DFT results

SeS [P1] | r2SCAN+rVV10 (remark: doubtful: it relaxed to a cell whose proportions differ from the given one's by over 8%) | volume per atom 25.7 Å³/atom
KAlO$_{2}$ (potassium metaaluminate) [P4$_{1}$2$_{1}$2, tetragonal] | PBEsol | volume per atom 14.6 Å³/atom [experiment: KAlO2 (Pbca): volume = 14.35 Å³/atom (diffraction)]